DFT results

Formula & Symmetry & System & Functional & Remark & ΔH$_{f}$ [eV per atom] & experiment \\
\hline
SnHgZn$_{2}$Te$_{2}$Se$_{2}$ & P1, no. 1 & - & DFT-HSE06 & - & -0.44 & - \\
yttrium orthoferrite (YFeO$_{3}$) & R$\bar{3}$c, no. 167 & - & SCAN+rVV10 & - & -2.80 & - \\
BaHfAs$_{2}$O$_{8}$ & C2/m, no. 12 & - & mBEEF & - & -2.53 & - \\
Ca3PdGa3Ge2 & P-62m & - & PET-OMAD-S (machine-learned potential) & - & -0.67 & - \\
Rb$_{3}$SF & Pm$\bar{3}$m, no. 221 & - & SevenNet-l3i5 (machine-learned potential) & - & -1.59 & - \\
Hf$_{2}$Ta$_{3}$Si$_{4}$ (hafnium tantalum silicide) & P2$_{1}$/c, no. 14 & - & DFT-r2SCAN & - & -0.80 & - \\
Zr3TaSi2 & P-3m1 & - & DFT-PBEsol & - & -0.56 & - \\
TaPtSi (tantalum platinum silicide) & Cmcm, no. 63 & - & DFT-r2SCAN & - & -0.56 & - \\
hafnium monosilicide (HfSi) & Cmmm, no. 65 & - & PET-OMat-S (machine-learned potential) & - & -0.45 & HfSi (Pnma): formation enthalpy = -0.73719 eV/atom \\
LaScAg2Cd2P4 & P3m1 & - & DFT-HSE06 & - & -0.70 & - \\
MnBGe & P2$_{1}$/m, no. 11 & - & DFT-PBEsol & - & -0.17 & - \\
CdAlGaS$_{2}$Te$_{2}$ & C2, no. 5 & - & PET-OMat-S (machine-learned potential) & - & -0.61 & - \\
Rb$_{3}$K$_{2}$CuAsP & R$\bar{3}$m, no. 166 & R-3m order with 100% unlike pairs & DFT-r2SCAN & - & -0.41 & - \\
La-In compound LaIn$_{2}$ & Cmmm, no. 65 & - & GAM & doubtful: it relaxed to a cell whose proportions differ from the given one's by over 8% & -0.36 & - \\
cesium tribromide (CsBr$_{3}$) & R$\bar{3}$m, no. 166 & - & DFT-PBEsol & - & -1.12 & CsBr3 (Pnma): formation enthalpy = -432.6 kJ/mol (298.15 K, National Bureau of Standards evaluation of measurements) \\
C3H5AuFN & P21/m & - & SevenNet-l3i5+D3(BJ) (machine-learned potential) & - & -0.19 & - \\